Crystal  Space group  System  Functional  Remark  Result  expt.
Ti2AlB6  P6/mmm  -  r2SCAN  -  ρ_calc 4.07 g/cc; decomposition energy ΔEd (compound minus competing phases) 41 meV atom⁻¹; atomization energy per atom 6.29 eV per atom; density of states at the Fermi energy 0.16 per eV per atom  -
monoclinic HfCl₄  P2/c  -  r2SCAN+rVV10  -  heat of formation -2.17 eV per atom  formation enthalpy -233.9 kcal/mol
orthorhombic NiYSi₃  Cmmm  -  the RPA on formation and cohesion (on r2SCAN's orbitals)  -  RPA formation energy -0.71 eV per atom; RPA atomization energy per atom 5.10 eV per atom  -
rhombohedral In₄HgAs₄Se  R3m  -  r2SCAN+rVV10  -  ρ_calc 6.08 g/cc; decomposition energy ΔEd (compound minus competing phases) 10 meV atom⁻¹; atomization energy per atom 2.96 eV per atom  -
Pd2TlTe  P-6m2  -  r2SCAN+rVV10  -  ρ_calc 10.73 g/cc; decomposition energy ΔEd (compound minus competing phases) 43 meV atom⁻¹; atomization energy per atom 3.71 eV per atom; density of states at the Fermi energy 0.47 per eV per atom  -
trigonal MgAs₂O₆  P3̄1m  -  HSE06  -  calculated minimum direct band gap 5.41 eV  -
tetragonal MnTa₈ (110)  I4/mmm  -  r2SCAN  -  E_ads of CO (r2SCAN) -3.04 eV; energy of carbon adsorption with the regularized-restored SCAN (r²SCAN) functional -0.01 eV; E_ads(C) − E_ads(CO) (r²SCAN) 3.03 eV  -
cubic TiFeLaSrO₆  F4̄3m  -  r2SCAN+U+rVV10  -  net spin moment 0.00 Bohr magnetons per atom  -
monoclinic Nd₂O₄  C2/m  -  r2SCAN  -  heat of formation -3.08 eV per atom  -
cubic AlY₃N (210)  Pm3̄m  -  r2SCAN+rVV10  -  work function φ 3.26 eV  -
orthorhombic In₂Mg₅  Ibam  -  r2SCAN  -  ρ_calc 3.64 g/cc; decomposition energy ΔEd (compound minus competing phases) -1 meV atom⁻¹; atomization energy per atom 2.03 eV per atom; density of states at the Fermi energy 0.35 per eV per atom  -
monoclinic Mn₃Ni₂O₈  C2/m  -  PBEsol  -  bulk modulus K 160 GPa  -
orthorhombic ZrGe₂  Cmcm  Se interstitial defect  r2SCAN  -  volume change on inserting one Se atom 27.9 Å³; change in total magnetic moment of the cell on adding one Se atom 0.00 μ_B  -
orthorhombic InBiSe  Pnma  -  a search for surface states (r2SCAN+rVV10)  may differ on a face or cut of like energy  calculated extent of unoccupied surface states into the band gap 0.00 eV; calculated in-gap extent of occupied surface states above the bulk VBM 0.04 eV; calculated energy range of the band gap covered by surface states 0.04 eV  -
orthorhombic GaZn₃Ti₄ (001)  Pmmm  -  r2SCAN  -  surface energy σ 1.75 J/m2  -
tetragonal Al₆PdMg  P4/mmm  -  r2SCAN  -  calculated bandgap energy 0.00 eV  -
monoclinic Cs₂AsTe₃ (011)  P2₁/c  -  r2SCAN+rVV10  -  surface energy σ 0.26 J/m2  -
monoclinic CuIr₂Ca₂  C2/c  -  r2SCAN  -  heat of formation -0.33 eV per atom  -
hexagonal Ga₅Y₉S₂₁  P6₃  -  HSE06  -  calculated minimum direct band gap 2.40 eV; calculated band gap including spin-orbit coupling 2.36 eV  -
orthorhombic Ba₃ScCO₃F₇  Cmcm  -  HSE06  -  volume 15.6 Å3/atom  volume 15.43 Å³/atom (diffraction)
Ni₁₆Zr₆Si₇ G-phase  -  -  r2SCAN  -  mean E_vac for a set of vacancies 1.95 eV  -
monoclinic ZnNa₂O₂  P2₁/c  -  r2SCAN  -  calculated bandgap energy 2.09 eV  -
spinel Rh₂NiS₄  -  -  r2SCAN  -  shear elastic modulus 45 GPa; Young's modulus of elasticity 117 GPa  -
zinc-blende ZnS (110)  F4̄3m  -  band alignment in G0W0 (on r2SCAN's bands)  -  ionization energy (G0W0) 7.31 eV; E_vac − E_CBM (G0W0, most stable face) 3.53 eV  ionisation energy 7.5 eV ((110) face, photoemission), electron affinity 3.8 eV ((110) face, photoemission ionisation energy minus band gap)
tetragonal Mn₂CaGe₂  I4/mmm  -  r2SCAN  -  volume 18.9 Å3/atom  volume 18.92 Å³/atom (diffraction)
orthorhombic Pt₄Ba₃As₄  Immm  -  r2SCAN  -  ρ_calc 9.42 g/cc; decomposition energy ΔEd (compound minus competing phases) 56 meV atom⁻¹; atomization energy per atom 4.66 eV per atom; density of states at the Fermi energy 0.36 per eV per atom  -
Sn6SiO8  P63mc  -  HSEsol  -  heat of formation -1.60 eV per atom  -
Cs3LaI6  P42/m  -  r2SCAN  -  ρ_calc 4.25 g/cc; decomposition energy ΔEd (compound minus competing phases) -27 meV atom⁻¹; atomization energy per atom 3.17 eV per atom  -
langbeinite-type W₃Mg₂Cs₂O₁₂  -  -  r2SCAN+U, scaled to measurement  -  Eem(Mn²⁺) from r²SCAN+U 1.87 eV  -
LaCoGe  P4/nmm  no spin  r2SCAN  -  volume 20.7 Å3/atom  LaCoGe (P4/nmm): volume 20.60 Å³/atom (diffraction)
orthorhombic ordered Mg₀.₇₅Hg₀.₂₅O  Pmn2₁  -  HSE06 with spin-orbit coupling where it matters, at 300 K  -  m*_DOS,e (HSE06) 0.34 m0  -
monoclinic V₂CrRbO₇  P2/c  -  r2SCAN+rVV10  the magnetic order is undecided  max. atomic moment 2.31 μ_B; spontaneous magnetization 0.26 T; energetic preference for ferromagnetism over the lowest-lying alternative ordering 0.0 meV per magnetic atom  -